DFT results

Task: estimate the SCAN result for AsSe (arsenic monoselenide) (space group P2_1/c, No. 14).
Answer: hole mass (harmonic mean over directions) 0.808 m_e

Q: What does r²SCAN give for TiMoN2 (space group P-3m1, No. 164)?
A: The volume is 10 Å³/atom.

Task: estimate the HSE06 result for Pd6Co (space group C2/m, No. 12) (lattice fixed to that of Pd6Pt).
Answer: density of states within about 0.2 eV of the Fermi level 0.483 states/eV per atom, spin polarisation near the Fermi level -49.32 % and largest spin moment on one atom 2.596 μB

Task: estimate the PBEsol result for TaFe6Cd (space group P4/mmm, No. 123).
Answer: volume 13 Å³/atom

Q: What does PET-OMat-S (machine-learned potential) give for tetragonal cesium superoxide (+2.4% (001) biaxial strain)?
A: The lowest optical phonon at the zone centre (negative if imaginary) is 76.51 cm⁻¹.

Q: What does MACE-MPA-0 (machine-learned potential) give for CsRbH2Cl4 (space group I422, No. 97)?
A: The bulk modulus is 14 GPa.

Task: estimate the r²SCAN result for Ag3Hg (space group Pm-3m, No. 221).
Answer: volume 18 Å³/atom

Q: What does DD-r2SCANH give for Al4GaP5 (space group I-4) (on the lattice of Al4GaAs5)?
A: The calculated smallest direct gap is 3.065 eV.

Task: estimate the HSE06 result for LaAu2GaO4 (space group C2/m, No. 12).
Answer: density 8.846 g/cm³, mean distance to the nearest neighbour 2.024 Å, lattice constant a 12.11 Å, lattice constant b 3.471 Å, lattice constant c 6.017 Å and β of the conventional cell 98.24 °

Task: estimate the MEAM (force field) result for MnFeCo3Ni3 (space group Cccm) (+1% biaxial strain in the (001) plane).
Answer: volume 11 Å³/atom

Q: What does RS-DDH give for Ga7N2P2As3 (space group Cm, No. 8)?
A: The calculated band gap is 0.9 eV.

Q: What does PET-MAD-S 1.6+D3(BJ) (machine-learned potential) give for ZnWO4 (space group P2/c) (-2% biaxial strain in the (010) plane)?
A: The energy relative to the unstrained cell is 7.206 meV/atom and the mean in-plane stress, positive in tension is -5.405 GPa.

Q: What does PBEsol give for karelianite (vanadium sesquioxide) (P = 3 GPa) (remark: doubtful)?
A: The volume is 9 Å³/atom.
In the lab, V2O3 (R-3c) at ambient pressure shows a volume of 9.88 Å³/atom (diffraction).

Q: What does GLLB-SC give for BaSe (space group P63mc)?
A: The calculated band gap is 4.8 eV.
Measurements on BaSe (Fm-3m) find a band gap of 3.58 eV.

Q: What does HSE06 give for Mg2SbN3 (space group C2/c, No. 15)?
A: The calculated smallest direct gap is 2.707 eV and the hole mass (harmonic mean over directions) is 0.645 m_e.

Q: What does PBEsol give for Na2AgCl (space group Cmcm)?
A: The energy of formation is -0.8 eV/atom.

Q: What does r²SCAN give for Ag6ZnGa (space group P-6m2) (at 6 GPa) (remark: doubtful: the k-mesh, or the interpolation on it, may be too coarse)?
A: The density of states within about 0.2 eV of the Fermi level is 0.269 states/eV per atom.

Task: estimate the PBEsol result for Ba4Sn2SO7 (space group C2/m, No. 12) (remark: without LO-TO splitting).
Answer: top optical phonon 614 cm-1

Task: estimate the r²SCAN result for Pt2NiCu9 (space group Cmmm, No. 65) (+4.5% (001) biaxial strain).
Answer: longest distance from Cu to its first shell of neighbours 2.816 Å and strain normal to the (001) plane -7.189 %

Q: What does r2SCAN+rVV10 give for CSe2 (carbon diselenide) (space group Cmce, No. 64) (P = 6 GPa)?
A: The volume is 21 Å³/atom.

Task: estimate the PBEsol result for Sc2Ag (space group I4/mmm).
Answer: energy of formation -0.1 eV/atom

Task: estimate the HSE06 result for BaSr2Mg3O6 (space group C2, No. 5).
Answer: energy of formation -2.7 eV/atom

Q: What does mBEEF give for Hf4C3 (space group R-3m)?
A: The density of states within about 0.2 eV of the Fermi level is 0.379 states/eV per atom.

Q: What does optB88-vdW give for PdCo3GeSi3 (space group R3, No. 146) (P = 20 GPa)?
A: The calculated band gap is 0.0 eV.